Computed values

At the r2SCAN level, the Ru3Co(0001) surface (P6_3/mmc) (8.3 Å thick layer) shows an electron work function of 5.14 eV.

At the PET-OMAD-S (machine-learned potential) level, the Bi_Cd defect (next to 1 S, 1 Se and 2 Te) in ordered CdS0.25Se0.5Te0.25 (Pma2) (on 1 of 16 sublattice sites) shows an energy of substitution of 1.20 eV.

At the r2SCAN+D3(BJ)-ATM+SOC level, the Li_Sc defect in discandium carbide (Sc2C) (P-3m1) (on 1 of 18 sublattice sites) shows an energy of substitution of 1.52 eV.

At the HSE06 level, PbNbO3 (Pm-3m) shows an average DOS within approximately ±0.4 eV of the Fermi level of 0.268 states/eV per atom.

At the HSEsol level, the BaMnP2S8(10-10) surface (P-3) (10.0 Å thick layer) (remark: doubtful: it includes the strain energy of another functional's geometry) shows a specific surface energy of 0.38 J m⁻².

At the HSEsol level, the Co_Mo defect in molybdenum hemicarbide (Mo2C) (P-31m) (on 1 of 18 sublattice sites) shows an average DOS within approximately ±0.4 eV of the Fermi level of 0.457 states/eV per atom.

At the r2SCAN level, the (110) surface of Sr5Au4Ge (P4/mmm) (10.6 Å film) shows a ⟨d_NN⟩ of 3.171 Å, an extent of the slab's atomic coordinates along the surface normal of 8.337 Å and a smallest interatomic separation of 3.100 Å.

At the PBEsol level, the Nb3N(100) surface (Pnma) (11.0 Å thick layer) shows a specific surface energy of 2.59 J m⁻².

According to HISS, NbWMo6 (P4/mmm) has an average DOS within approximately ±0.4 eV of the Fermi level of 0.355 states/eV per atom.

At the r2SCAN+SOC level, Zr6CoGa2 (P-62m) shows an average DOS within approximately ±0.4 eV of the Fermi level of 1.025 states/eV per atom.

At the r2SCAN level, the neutral V_Pt defect (site 1 of 3) in Mg4YPt5 (P4/mmm) (supercell size: 40 atoms) shows an avg. 1NN radial relaxation around the defect (+ outward, − inward) of 0.010 Å and a largest displacement magnitude among host-lattice atoms of 0.033 Å.

At the OFR2 level, LaSc2NO2 (P-3m1) shows an average DOS within approximately ±0.4 eV of the Fermi level of 0.243 states/eV per atom.

According to PET-MAD-S 1.6 (machine-learned potential), ScZr2Zn6 (P6/mmm) has a frequency of the lowest Γ-point optical mode (negative values denote imaginary frequencies) of 79.18 cm⁻¹.

At the r2SCAN+D3(BJ)-ATM level, a sheet of GaBNP (C2/m) (3 layers thick) shows an energy of cleavage of 0.40 J m⁻².

According to SOGGA, the (10-10) surface of ZrNiAuAl (P-3m1) (14.7 Å film) has a calculated bandgap energy of 0.00 eV.

At the r2SCAN level, CoNi3Cu2Al6 (P4mm) shows an average DOS within approximately ±0.4 eV of the Fermi level of 0.310 states/eV per atom, a near-E_F spin polarization of 2.43 % and a largest local magnetic moment (spin contribution) of 0.776 μ_B.

At the rev-vdW-DF2 level, the V3SiC(001) surface (Pnma) (5.6 Å thick layer) shows an electron work function of 4.40 eV.

According to PET-OMAD-S (machine-learned potential), HfTaW2Si2 (Fmm2) has a cell volume per atom of 15.4 Å^3/atom.

At the HSE06 level, a sheet of Ga2S2Te shows an average DOS within approximately ±0.4 eV of the Fermi level of 0.205 states/eV per atom.

According to HSE06+D3(BJ), the neutral V_Se defect in Sb2SeTe2 (P2_1/m) (supercell size: 40 atoms) has a calculated largest gap near E_F of 0.496 eV and a calculated HOMO-LUMO gap of 0.496 eV. When undoped Sb2SeTe2 (R-3m) is measured, the band gap is 0.34 eV (296 K, optical transmission).

At the PBEsol level, the FePt4Zn(110) surface (P4/mmm) (7.7 Å thick layer) shows a ⟨d_NN⟩ of 2.593 Å, an extent of the slab's atomic coordinates along the surface normal of 6.162 Å and a smallest interatomic separation of 2.548 Å.

According to WC, the rutile vanadium(IV) oxide(101) surface (P4_2/mnm) (7.2 Å thick layer) has a magnetic moment per atom of 0.33 Bohr magnetons per atom.

At the HSE06 level, the MnFeS3(010) surface (P2_1/m) (8.1 Å thick layer) shows an average DOS within approximately ±0.2 eV of the Fermi level of 0.113 states/eV per atom, a near-E_F spin polarization of 100 % and a largest local magnetic moment (spin contribution) of 3.405 μ_B.

At the r2SCAN+rVV10 level, the As_P defect in NaAlPO4F (C2/c) (on 1 of 4 sublattice sites) shows an energy of substitution of 4.02 eV.

According to PET-MAD-S 1.6 (machine-learned potential), ScZr2Zn5 (I4/mmm) has a cell volume per atom of 17.2 Å^3/atom.

At the PBEsol level, the neutral Fe_Ni defect (next to 8 Fe and 4 Ni) in Fe5Ni3 (Cmmm) (32-atom host supercell, Ni-rich regime) shows a formation energy of 0.48 eV.

At the HISS level, the ZrTiSn(100) surface (I4/mmm) (5.9 Å thick layer) shows an average DOS within approximately ±0.2 eV of the Fermi level of 0.581 states/eV per atom and a near-E_F spin polarization of 28.22 %.

At the PBEsol level, the Ga_Sb defect (4-fold site) in Sr2Ag4BiSb3 (C222) (on 1 of 9 sublattice sites) (remark: doubtful) shows an energy of substitution of 0.30 eV.

According to MS2, the neutral V_Rh defect in KSrRhH6 (F-43m) (supercell size: 36 atoms) (remark: doubtful) has a net spin magnetic moment per cell of 0.405 μ_B and a largest local magnetic moment (spin contribution) of 0.054 μ_B.

According to GAM, the Ag3CuAl2(110) surface (P4mm) (10.7 Å thick layer) has an electron work function of 4.30 eV.

According to HSE03, the (010) surface of HgZn2Se3 (Cc) (18.5 Å film) has an electron affinity χ of 4.41 eV.

According to r2SCAN, the neutral Ru_Si defect in Sc3Ru4Si (P4/mmm) (relative to the pure elements, supercell of 32 atoms) has a formation energy of 2.30 eV.